DFT results

compound & space group & case & measured & functional & computed bandgap energy [eV] \\
\hline
zinc-blende Si$_{0.5}$Ge$_{0.5}$ & - & - & Si0.5Ge0.5 (alloy, amorphous): optical gap = 1.43 eV (film, hydrogenated a-Si,Ge:H, about 50 at.% Ge, magnetron sputtered, Tauc plot) & PBE0@PBE & 1.69 \\
chalcopyrite CdGeAs$_2$ & I$\bar{4}$2d & +1.5% biaxial strain in the (001) plane, other dimensions held & unstrained CdGeAs2 (I-42d): band gap = 0.52 eV (298 K) & SCAN & 0.00 \\
NiSi & F$\bar{4}$3m & - & NiSi (Pnma): band gap = 0 eV (a metal, no gap) & LAK & 0.00 \\
ordered Cd$_{0.25}$Zn$_{0.75}$Se$_{0.5}$Te$_{0.5}$ & Pm & - & - & HSE06@PBE & 1.38 \\
NaBiS$_2$ & R$\bar{3}$m & - & NaBiS2 (alloy, Fm-3m): band gap = 1.4 eV (nanostructure, optical absorption) & HSE06 & 2.12 \\
wurtzite CdS & P6$_3$mc & +1.6% biaxial strain in the (0001) plane, other dimensions held & unstrained CdS (wurtzite, P63mc): band gap = 2.5 eV (bulk) & HSE06 & 1.85 \\
ordered Sn$_{0.5}$Si$_{0.5}$C & P3m1 & +2.4% biaxial strain in the (0001) plane & - & GGA-PBE & 1.17 \\
ordered LiTa$_{0.5}$Nb$_{0.5}$O$_3$ & R3 & +4.5% uniaxial strain along [1-100], other dimensions held & - & GGA-PBE & 3.23 \\
ordered Cd$_{0.75}$Zn$_{0.25}$S$_{0.75}$Se$_{0.25}$ & R3m & +2.4% biaxial strain in the (10-10) plane, other dimensions held & - & HSE06 & 1.97 \\
Ca$_3$GeS & Imma & - & - & GGA-PBEsol & 0.59 \\
Ta2O5 & Cmmm & +1% biaxial strain in the (100) plane & unstrained Ta2O5 (Amm2): band gap = 4.0 eV (powder, diffuse reflectance) & HSE06@PBE & 3.97 \\
pyrochlore Lu$_2$Zr$_2$O$_7$ & Fd$\bar{3}$m & - & - & PBE0 & 4.55 \\